Relaxed structures from a DFT study of Ge (Fd-3m) with Be on 0.781% of the Ge sites (3.4×10²⁰ cm⁻³); periodic array of neutral dopants, at the undoped r2SCAN lattice

They can include metastable forms, forms that only their symmetry keeps from distorting, and reference structures, such as a clean host or a free molecule. Many lattices were held, and may come from another functional.

A doped cell (1 Be and 127 Ge atoms), relaxed in r2SCAN on the undoped crystal's lattice:
128
Lattice="0 11.353 11.353 11.353 0 11.353 11.353 11.353 0" pbc="T T T"
Ge 0.673 0.674 0.673
Ge 3.54 3.541 0.703
Ge 6.393 6.394 0.703
Ge 9.26 9.26 0.673
Ge 3.548 0.703 3.548
Ge 0.703 3.541 3.54
Ge 3.548 6.386 3.548
Ge 9.231 6.386 3.548
Ge 6.393 9.231 3.54
Ge 12.063 9.224 3.541
Ge 9.224 12.063 3.534
Ge 6.393 3.541 3.555
Ge 4.969 4.965 4.969
Ge 7.802 7.802 4.964
Ge 10.642 10.645 4.962
Ge 13.485 13.484 4.964
Ge 6.422 0.674 6.422
Ge 3.555 3.541 6.393
Ge 9.26 3.512 6.422
Ge 0.703 6.394 6.393
Ge 6.393 6.378 6.393
Ge 12.063 6.379 6.386
Ge 3.54 9.231 6.393
Ge 9.225 9.221 6.383
Ge 14.908 9.224 6.386
Ge 6.383 12.063 6.383
Ge 12.065 12.062 6.383
Ge 9.223 14.904 6.383
Ge 7.806 4.942 7.806
Ge 4.964 7.802 7.802
Ge 10.642 7.8 7.807
Ge 7.803 10.641 7.803
Ge 13.487 10.645 7.807
Ge 10.645 13.484 7.803
Ge 16.345 13.48 7.806
Ge 13.485 16.323 7.802
Be 9.224 0.71 9.224
Ge 12.026 3.512 9.188
Ge 3.548 6.386 9.231
Ge 9.224 6.372 9.224
Ge 14.901 6.386 9.218
Ge 6.383 9.221 9.225
Ge 12.065 9.221 9.223
Ge 17.775 9.26 9.188
Ge 3.534 12.063 9.224
Ge 9.224 12.063 9.224
Ge 14.915 12.063 9.224
Ge 6.383 14.904 9.223
Ge 12.065 14.904 9.225
Ge 9.224 17.753 9.224
Ge 6.422 3.512 9.26
Ge 0.673 9.26 9.26
Ge 19.273 13.367 10.528
Ge 10.642 4.942 10.642
Ge 7.807 7.8 10.642
Ge 13.485 7.802 10.646
Ge 4.962 10.645 10.642
Ge 10.645 10.641 10.645
Ge 16.345 10.645 10.642
Ge 7.803 13.484 10.645
Ge 13.487 13.48 10.642
Ge 10.642 16.325 10.642
Ge 16.331 16.309 10.634
Ge 13.471 19.169 10.634
Ge 9.188 3.512 12.026
Ge 17.775 12.098 12.026
Ge 6.386 6.379 12.063
Ge 12.056 6.378 12.056
Ge 3.541 9.224 12.063
Ge 9.223 9.221 12.065
Ge 14.908 9.231 12.056
Ge 6.383 12.062 12.065
Ge 12.065 12.063 12.065
Ge 9.225 14.904 12.065
Ge 14.908 14.901 12.063
Ge 12.063 17.746 12.063
Ge 13.48 4.965 13.48
Ge 10.646 7.802 13.485
Ge 16.322 7.807 13.48
Ge 7.807 10.645 13.487
Ge 13.485 10.641 13.485
Ge 19.159 10.645 13.457
Ge 4.964 13.484 13.485
Ge 10.642 13.48 13.487
Ge 16.331 13.472 13.471
Ge 21.995 13.48 13.457
Ge 7.802 16.323 13.485
Ge 13.48 16.318 13.48
Ge 19.168 16.309 13.471
Ge 10.634 19.169 13.471
Ge 16.322 19.16 13.48
Ge 13.471 22.006 13.471
Ge 9.218 6.386 14.901
Ge 6.386 9.224 14.908
Ge 12.056 9.231 14.908
Ge 9.224 12.063 14.915
Ge 14.901 12.069 14.901
Ge 12.063 14.901 14.908
Ge 17.739 14.901 14.894
Ge 14.901 17.739 14.901
Ge 13.48 7.807 16.322
Ge 10.642 10.645 16.345
Ge 16.317 10.641 16.317
Ge 7.806 13.48 16.345
Ge 13.471 13.472 16.331
Ge 19.159 13.48 16.315
Ge 10.634 16.309 16.331
Ge 16.322 16.318 16.322
Ge 21.999 16.323 16.317
Ge 13.48 19.16 16.322
Ge 19.168 19.169 16.331
Ge 16.331 22.006 16.331
Ge 14.894 14.901 17.739
Ge 17.739 17.746 17.739
Ge 9.188 9.26 17.775
Ge 12.026 12.098 17.775
Ge 13.457 10.645 19.159
Ge 16.315 13.48 19.159
Ge 13.471 16.309 19.168
Ge 19.159 16.325 19.159
Ge 16.331 19.169 19.168
Ge 21.995 19.183 19.159
Ge 10.528 13.367 19.273
Ge 19.273 22.111 19.273
Ge 21.881 22.111 21.881
Ge 13.457 13.48 21.995
Ge 16.317 16.323 21.999
Ge 19.159 19.183 21.995
